DFT results

CmNi2 [Fd-3m, #227] / BLYP / volume 16.5 Å³/atom
SrP [C2/m, #12] / DFT-PBEsol / volume 25.5 Å³/atom [experimental value: SrP (P-62m): volume = 28.14 Å³/atom (diffraction)]
B2NP [P-4m2, #115], at 2 GPa / GFN1-xTB (tight binding) / volume 8.8 Å³/atom
Li2AgAsS4 [I-42m, #121] / optPBE-vdW / volume 21.4 Å³/atom